Computed values

Al2O3 (R3m, #160), +1.5% equibiaxial strain in (0001), other strain components zero by SevenNet-l3i5 (machine-learned potential) => strain energy 7.537 meV/atom, mean in-plane stress (negative in compression) 8.340 GPa
Cs2MnS2 (Ibam, #72) by DFT (PBEsol) => volume 31.7 A^3/atom; vs experimental value: volume 33.54 Å³/atom (diffraction)